Computed values

Crystal	Space group	System	experiment	Theory	Remark	Result
Sc$_{3}$RhNi$_{2}$	P4/mmm, no. 123	(110) surface, 8.9 Å thick film	-	HSE06	-	electron work function 3.7 eV
CaPtAl$_{2}$	R3m, no. 160	-	-	MS0	-	density of states within about 0.2 eV of the Fermi energy 0.395 states/eV per atom; average Fermi velocity 7.219 10⁵ m/s
Zr$_{3}$S$_{5}$Te	P31m, no. 157	-	-	rVV10	-	lowest zone-centre optic mode frequency (negative when imaginary) 62.64 1/cm
Fe$_{2}$Pt	Fd$\bar{3}$m, no. 227	neutral Fe antisite on the Pt site, 24-site supercell	-	r2SCAN	-	density of states within about 0.4 eV of the Fermi energy 0.576 states/eV per atom; DOS spin polarization near E$_{F}$ -55.31 %; net spin magnetic moment per cell 49.92 Bohr magnetons; maximum spin magnetic moment on a single atom 3.141 Bohr magnetons
SrBe$_{2}$P$_{2}$	I4/mmm, no. 139	-	-	LAK	-	direction-averaged hole mass m$_{h}$ (harmonic mean) 0.266 m₀
Heusler ScCu$_{2}$Ga	Fm$\bar{3}$m, no. 225	-	-	WC	-	density of states within about 0.2 eV of the Fermi energy 0.339 states/eV per atom; average Fermi velocity 6.173 10⁵ m/s
monoclinic BaBiO$_{3}$	C2/m, no. 12	-	-	HSE06	-	density of states within about 0.4 eV of the Fermi energy 0.015 states/eV per atom
IrCo$_{2}$	C2/m, no. 12	(100) surface, 8.9 Å thick film	-	PBEsol	-	density of states within about 0.2 eV of the Fermi energy 1.238 states/eV per atom; DOS spin polarization near E$_{F}$ -21.41 %; maximum spin magnetic moment on a single atom 1.891 Bohr magnetons
Ti$_{8}$Al	I4/mmm, no. 139	Ta-on-Ti substitution (next to 2 Al and 10 Ti), 1 out of 24	-	r2SCAN	-	lattice parameter a 8.779 Å; unit cell dimension c 3.985 Å; mean dopant–neighbour distance over the 12 closest atoms 2.894 Å; change in average atomic volume 0.107 %
Sr$_{2}$La$_{6}$LiMg$_{3}$	I4mm, no. 107	-	-	PET-OMat-S (machine-learned potential)	-	E$_{form}$ 0.0 eV per atom
Ca$_{3}$Zn$_{2}$Cd$_{2}$	Immm, no. 71	-	-	PBEsol	-	mean atomic volume 25 Å^3/atom
Hf$_{4}$IrAu	P4/mmm, no. 123	-	-	r2SCAN	-	mean atomic volume 20 Å^3/atom
O3-NiO$_{2}$	-	atomically thin sheet, 1 monolayer	-	rVV10	-	electron affinity χ 7.0 eV
CrPt$_{2}$Al	P4/mmm, no. 123	neutral Al antisite on the Cr site, 32-site supercell	-	PBEsol	-	density of states within about 0.4 eV of the Fermi energy 0.531 states/eV per atom; DOS spin polarization near E$_{F}$ 38.40 %; net spin magnetic moment per cell 25.13 Bohr magnetons; maximum spin magnetic moment on a single atom 3.159 Bohr magnetons
Ba$_{2}$TiNbO$_{6}$	Fm$\bar{3}$m, no. 225	neutral Ba vacancy, 40-atom host supercell, chemical potentials taken from the elemental phases	-	PET-MAD-S 1.6 (machine-learned potential)	-	ΔE$_{f}$ 3.8 eV
RuNi$_{4}$	Immm, no. 71	-	-	SevenNet-0 (machine-learned potential)	without LO-TO splitting	highest phonon wavenumber at q = 0 (without LO–TO splitting) 257 1/cm
triclinic BiTaO$_{4}$	-	Cr-on-Bi substitution (site 1 of 2), 1 out of 4	undoped BiTaO4 (P-1): band gap = 3.06 eV (powder, UV-vis diffuse reflectance)	HSE06	-	calculated widest band gap in the vicinity of the Fermi level 3.701 eV; calculated energy of the lowest unoccupied state relative to the highest occupied state 3.701 eV; net spin magnetic moment per cell 3 Bohr magnetons
CuIn$_{2}$Sn$_{2}$	C2/c, no. 15	(010) surface, 11.5 Å thick film	-	HSE06	doubtful: it includes the strain energy of another functional's geometry	E$_{surf}$ 0.4 J m-2
Ni$_{6}$Mn$_{5}$Fe	C2/m, no. 12	-	-	r2SCAN	doubtful: it relaxed to a cell whose proportions differ from the given one's by over 8%	E$_{form}$ -0.1 eV per atom
ordered La$_{2}$Br$_{2.5}$Cl$_{0.5}$	C2/m, no. 12	neutral Br vacancy (site 2 of 3), 30-site supercell	-	PBEsol	-	density of states within about 0.4 eV of the Fermi energy 0.612 states/eV per atom
KCuSe	P6$_{3}$/mmc, no. 194	As-on-Se substitution, 1 out of 8	-	r2SCAN+D4	-	substitutional energy 1.4 eV
Zr$_{3}$GeSi	C2/m, no. 12	Sb-on-Si substitution, 1 out of 6	-	r2SCAN	-	substitutional energy 0.6 eV
Ni$_{2}$Co$_{8}$Pt	C2/m, no. 12	-	-	PBEsol	-	mean atomic volume 11 Å^3/atom
TlAlPo$_{2}$	I4/mcm, no. 140	-	-	vdW-DF-cx	-	G$_{H}$ 15.64 GPa; polycrystalline Young's modulus (Hill) 39.52 GPa; elastic modulus C$_{11}$ 39.71 GPa; elastic modulus C$_{12}$ 19.75 GPa; elastic modulus C$_{13}$ 18.10 GPa; elastic modulus C$_{33}$ 62.87 GPa